Computed values

* Mg3FeB8 (space group No. 65): PBE E_form -0.1 eV/atom
* Sn3PtS6Se2 (space group No. 8), external pressure of 2 GPa: PBE+D3(BJ) average volume per atom 21 A^3/atom
* MnCoPd3Ni3 (space group No. 115): PET-OMat-S (machine-learned potential) lowest optical phonon frequency at Γ (imaginary shown as negative) 106.3 cm-1
* CeAgSb2 (space group No. 129): LDA max. atomic spin moment m_s 0.522 μB; vs experimental value: ordered moment = 0.33 μB (tetragonal ZrCuSi2 type, for Ce, neutron powder diffraction)